Simulation summary

- WSTe [P-3m1, No. 164], -0.75% biaxial strain in the (0001) plane: PBE0 calculated band gap 1.30 eV
- ordered Ge<sub>0.75</sub>Si<sub>0.25</sub> [P-4m2, No. 115], +3% shear strain between [100] and [001]: PET-OMat-S (machine-learned potential) (remark: without LO-TO splitting) top optical phonon 386 cm⁻¹
- MgZnSn<sub>2</sub>O<sub>6</sub> [R3, No. 146], -1% biaxial strain in the (0001) plane: rigid-ion Morse (force field) energy relative to the unstrained cell 2.484 meV/atom, mean in-plane stress, positive in tension -3.551 GPa
- B2 CoFe: rSCAN density of states within about 0.2 eV of the Fermi level 0.387 states/eV per atom, mean Fermi velocity 6.118 10⁵ m/s, spin polarisation near the Fermi level -32.56 %, largest spin moment on one atom 3.023 μB, energy relative to the Pmm2 structure -95.85 meV/atom [observed: ordered moment 3.05 μB (ordered CsCl type, for Fe, approximate)]
- PbOsAs<sub>2</sub> [R3m, No. 160], at 4 GPa: DFT (PBEsol) density of states within about 0.2 eV of the Fermi level 0.703 states/eV per atom, mean Fermi velocity 4.388 10⁵ m/s
- ordered CdS<sub>0.5</sub>Se<sub>0.5</sub> [R3m, No. 160], +1.5% biaxial strain in the (0001) plane: r2SCAN meta-GGA mean electron mass 0.11 electron masses
- Ni<sub>3</sub>Zn<sub>2</sub>Al [P4/mmm, No. 123], +1.2% uniaxial strain along [110]: PET-OMAD-S (machine-learned potential) energy relative to the unstrained cell 0.368 meV/atom, uniaxial stress, positive in tension 0.751 GPa
- NiCu2Zn [P4/mmm]: revPBE density of states within about 0.2 eV of the Fermi level 0.302 states/eV per atom, mean Fermi velocity 6.041 10⁵ m/s
- SnSi<sub>2</sub>O<sub>6</sub> [C2, No. 5], -0.8% biaxial strain in the (001) plane: DFT (PBEsol) volume 14.0 Å³ per atom
- V<sub>3</sub>CrO<sub>8</sub> [Cmmm, No. 65], +1% biaxial strain in the (001) plane: DFT (PBEsol) net moment 0.41 μB per atom
- Li8S3O [Pm-3m], +2.25% biaxial strain in the (001) plane: PBE0@PBE calculated smallest direct gap 4.625 eV
- RuNiSi<sub>2</sub> [Pmc2<sub>1</sub>, No. 26]: PET-OMat-S (machine-learned potential) lowest optical phonon at the zone centre (negative if imaginary) 137.2 cm⁻¹
- Sc5N4P [C2/m], -0.5% uniaxial strain along [010]: DFT (PBE) volume 13.0 Å³ per atom
- GeSiO4 [C2]: PET-MAD-S 1.6 (machine-learned potential) volume 15.4 Å³ per atom
- MnAs (manganese arsenide) [P6<sub>3</sub>/mmc, No. 194]: DFT (PBEsol) volume 14.8 Å³ per atom [observed: MnAs (Pnma): volume 16.73 Å³/atom (diffraction)]
- KLuS<sub>2</sub> (potassium lutetium sulfide) [R-3m, No. 166], at 1 GPa: MACE-MPA-0 (machine-learned potential) volume 24.6 Å³ per atom [observed: KLuS2 (R-3m) at ambient pressure: volume 24.61 Å³/atom (301 K, diffraction)]
- AgPd<sub>2</sub>FeO<sub>4</sub> [C2/m, No. 12], -3% biaxial strain in the (001) plane, other dimensions held: DFT (PBEsol) net moment 0.20 μB per atom
- CuO (cupric oxide) [P4<sub>2</sub>/mmc, No. 131], -1.2% biaxial strain in the (001) plane: DFT (PBEsol) lattice constant a 2.862 Å, lattice constant c 5.151 Å, density 6.259 g/cm³, mean distance to the nearest neighbour 1.925 Å, shortest distance from Cu to its first shell of neighbours 1.925 Å, longest distance from Cu to its first shell of neighbours 1.925 Å [observed: unstrained CuO (monoclinic, C2/c): density 6.45 g/cm³ (293 K)]
- Ga<sub>3</sub>AlSb<sub>2</sub>As<sub>2</sub> [P-4m2, No. 115]: DFT (PBEsol) volume 25.8 Å³ per atom
- alpha-LiH<sub>2</sub>N [I-4, No. 82]: PBEsol+SOC mean electron mass 0.55 electron masses
- PbCdSe<sub>2</sub> [P3m1, No. 156], at 2 GPa: HSE06@PBE calculated smallest direct gap 2.187 eV
- Au<sub>4</sub>SnSb [R3, No. 146], at 4 GPa: r2SCAN meta-GGA density of states within about 0.2 eV of the Fermi level 0.351 states/eV per atom
- matlockite (PbFCl) [P4/nmm, No. 129], -2.25% biaxial strain in the (001) plane: DFT (PBEsol) volume 19.5 Å³ per atom [observed: unstrained PbFCl (P4/nmm): volume 20.32 Å³/atom (diffraction)]
- SrPbAsI [Pmm2]: PBE+D3 volume 46.3 Å³ per atom